First-principles data

r2SCAN's bands fitted to HSE06's (with spin-orbit coupling) gives Ag₂CdGeS₄ (space group Pmn2₁, #31) (temperature: 600, bands: hse06, carriers: electrons, doping: 19) an electronic band gap used (HSE06 hybrid functional, spin-orbit effects included) of 1.77 eV.
r2SCAN meta-GGA predicts that α-cadmium(II) sulfate has a net spin moment of 0.00 Bohr magnetons per atom.
r2SCAN+rVV10 predicts that In6MoO12 (space group R-3) has a net spin moment of 0.00 Bohr magnetons per atom.
r2SCAN meta-GGA gives Ba2InO3Cl (space group P4/nmm) a net spin moment of 0.00 Bohr magnetons per atom.
an optimally tuned hybrid (PBE-based) gives Be2Ge2As3P (space group C2) an optimally tuned α_SR of 25.3 % and a spread of the WF selected for tuning of 3.09 Å².
r2SCAN meta-GGA predicts that the Mg₆Sn₂Ge (011̄1) surface (space group P3̄m1, #164) has a surface energy per unit area of 0.53 J/m².
HSE06 hybrid DFT predicts that X2-Y2SiO5 (space group C2/c) has a theoretical minimum direct energy gap of 6.48 eV, a theoretical E_g (with SOC) of 6.48 eV, a crystallographic density D_x of 4.41 g cm⁻³ and an energy relative to competing phases of -34 meV/atom. In the lab, it shows an optical gap of 6.69 eV (8 K) and a density of 4.54 g/cm³.
linear response in PBEsol gives V₃N₂ (space group R3̄c, #167) a λ of 0.59.
anisotropic Eliashberg theory in r2SCAN predicts that ScZr₇ (space group P6̄m2, #187) (spin-orbit: if heavy) has a superconducting transition temperature from anisotropic Eliashberg theory in r2SCAN, including any correction for spin-orbit coupling of 0.2 K.
r2SCAN+rVV10 gives the Sn₂OF₅ (100) surface (space group C2/m, #12) a surface energy per unit area of 0.49 J/m².
derived from displacements and Berry phases for the dielectric response (r2SCAN+U) gives CaLaFeSbO₆ (space group P2₁, #4) a mean infrared-active phonon frequency of 187 cm^-1.
r2SCAN meta-GGA predicts that the Na₅Ag₂Tl₅ (101̄7) surface (space group R3̄m, #166) has a surface energy per unit area of 0.39 J/m².
r2SCAN meta-GGA predicts that CaRuO₄ (space group P1̄, #2) has an average volume per atom of 12.8 Å³ per atom.
AMSET without the carriers' screening of phonons (r2SCAN's bands fitted to HSE06's, with spin-orbit coupling) predicts that RhSbSe (space group P213) has a μ_p at 600 K from AMSET of 139 cm²/(V s), a Seebeck coefficient calculated with AMSET at 600 K and a hole concentration of 10¹⁹ cm⁻³ of 431 uV/K, a hole drift mobility along the second-best axis at T = 600 K from AMSET of 139 cm²/(V s), an inverse hole lifetime due to polar phonons in the impurity-free crystal at 600 K of 28.2 per ps, a ratio of POP to total scattering rate for holes in the pristine crystal at T = 600 K of 88 % and an AMSET electrical conductivity at 600 K for a hole concentration of 10¹⁹ cm⁻³ of 180 S/cm.
the Boltzmann equation for a metal (r2SCAN, scaled by Ziman's formula, with PBEsol's spin-orbit correction) predicts that A15 Mo₃Sn has a Ziman resistivity ρ_e-ph at T = 77 K (r²SCAN plus SOC correction, if any) of 2.38 μΩ·cm.
DD-r2SCANH with spin-orbit coupling gives hafnium dioxide (space group Pbcn, #60) a theoretical band gap of 7.37 eV. In experiments on HfO2 (monoclinic, P21/c), the band gap is 5.8 eV.